formula, symmetry, method, bulk modulus [GPa], lab value
AsFrSr, "P4/nmm, No. 129", r²SCAN+rVV10, 20, -
AuSTa5, "F-43m, No. 216", r2SCAN meta-GGA, 199, -
post-aragonite barium carbonate, -, r2SCAN meta-GGA, 67, "BaCO3 (Pnma): bulk modulus 48 GPa (powder, high-pressure X-ray diffraction)"
MgRu3Si2, "P4/mmm, No. 123", r2SCAN meta-GGA, 198, -
Mo4GaGeC2, P-6m2, r2SCAN meta-GGA, 215, -
Cu2In3La3, "C2/m, No. 12", r2SCAN meta-GGA, 54, -
AuBaScTe3, "P21/m, No. 11", r²SCAN+rVV10, 38, -
monoclinic silicon pyrophosphate, "P21/c, No. 14", r2SCAN meta-GGA, 69, -
FeIr, C2/m, r2SCAN meta-GGA, 241, -
CaGe2Ru, "P21/m, No. 11", r2SCAN meta-GGA, 96, -
C2STe3Y6, "C2/m, No. 12", r2SCAN meta-GGA, 86, -
ordered Hg0.75Cd0.25Te, "P-43m, No. 215", r²SCAN+rVV10, 43, -
Cr3N2, "R-3c, No. 167", r2SCAN meta-GGA, 182, -
F6NiPd, "R-3, No. 148", r²SCAN+U, 50, -
CaLa4N4, "I4/m, No. 87", r2SCAN meta-GGA, 82, -
Ca2Pd2Ga, Immm, r2SCAN meta-GGA, 68, -